Calculated properties

GFN1-xTB (tight binding) gives hexagonal InN a shear modulus (Hill average) of 28.52 GPa, a Young's modulus (Hill average) of 76.13 GPa, an elastic constant C11 of 118.5 GPa, an elastic constant C12 of 56.90 GPa, an elastic constant C13 of 52.31 GPa and an elastic constant C33 of 130.5 GPa. As measured, InN (P63mc) has a C12 of 104 GPa (298 K). As measured, InN (P63mc) has a C11 of 225 GPa (film, grazing-incidence inelastic x-ray scattering), a C13 of 108 GPa (film, grazing-incidence inelastic x-ray scattering) and a C33 of 265 GPa (film, grazing-incidence inelastic x-ray scattering). GGA-PBEsol predicts that L10 PtCo (space group P4/mmm) (remark: not the ground state) has a density of 16.48 g/cm³, a mean distance to the nearest neighbour of 2.611 Å, a lattice constant a of 2.656 Å, a lattice constant c of 3.627 Å and a mean distance from the Co site to its 12 nearest neighbours of 2.626 Å. In the lab, it shows a = 2.691, c = 3.684 Å (diffraction). In the lab, PtCo (phase not stated) shows a density of 15.7 g/cm³ (X-ray density). GGA-PBEsol gives ZnAg (space group P-6m2, No. 187) a formation energy of 0.0 eV/atom. In the lab, ZnAg (phase not stated) shows a formation enthalpy of -14.2 kJ/mol (298 K). GGA-PBE gives a sheet of VBiTe3 a magnetic moment of 0.4 μB/atom.